DFT results

| crystal | space group | system | method | result | expt. |
|---|---|---|---|---|---|
| AlSc2N3 | #164 | - | SevenNet-0 (machine-learned potential) | energy of formation -1.67 eV per atom | - |
| Ga7Cs | #166 | - | GGA-PBEsol | volume 23.0 Å³ per atom | volume = 22.97 Å³/atom (diffraction) |
| Ni3Hf2Si4 | #64 | (001) in-plane biaxial strain of +1% | GGA-PBE | lattice constant a 5.243 Å; lattice constant b 13.82 Å; lattice constant c 6.831 Å; density 8.662 g/cm³; mean distance to the nearest neighbour 2.429 Å; shortest distance from Si to its first shell of neighbours 2.311 Å | - |
| In2NP | #156 | +4.5% shear deformation between [1-100] and [0001] | GGA-PBE | mean distance to the nearest neighbour 2.294 Å; shortest distance from N to its first shell of neighbours 2.193 Å; longest distance from N to its first shell of neighbours 2.323 Å | - |
| Ta2HfGe6 | #21 | (100) in-plane biaxial strain of -2% | SCAN | theoretical band gap 0.00 eV | - |
| NbPb2ScO6 | #38 | - | GGA-PBEsol | volume 13.7 Å³ per atom | - |
| SnZrHfS6 | #156 | - | DFT-LDA | mean electron mass 0.50 electron masses | - |
| AlGaAsSb | #160 | +2.25% shear deformation between [0001] and [1-100] | GGA-PBEsol | energy relative to the unstrained cell 1.170 meV/atom; shear stress 0.640 GPa | - |
| Al3PAsSb | #44 | - | SevenNet-0 (machine-learned potential) | lowest optical phonon at the zone centre (negative if imaginary) 76.49 cm⁻¹ | - |
| CdMg3S4 | #187 | - | GGA-PBEsol | density 2.998 g/cm³; mean distance to the nearest neighbour 2.492 Å; lattice constant a 4.317 Å; lattice constant c 10.77 Å; mean distance from the Cd site to its 5 nearest neighbours 2.604 Å | - |
| WC-type ZrS | - | - | MACE-MPA-0 (machine-learned potential) | volume 17.7 Å³ per atom | ZrS (P4/nmm): volume = 19.88 Å³/atom (diffraction) |
| inverse Heusler NiFe2Si | - | - | GGA-PBEsol | density 7.645 g/cm³; mean distance to the nearest neighbour 2.410 Å; lattice constant a 5.566 Å; mean distance from the Fe site to its 12 nearest neighbours 2.534 Å | a = 5.671 Å (inverse Heusler, Hg2CuTi type, XRD refinement) |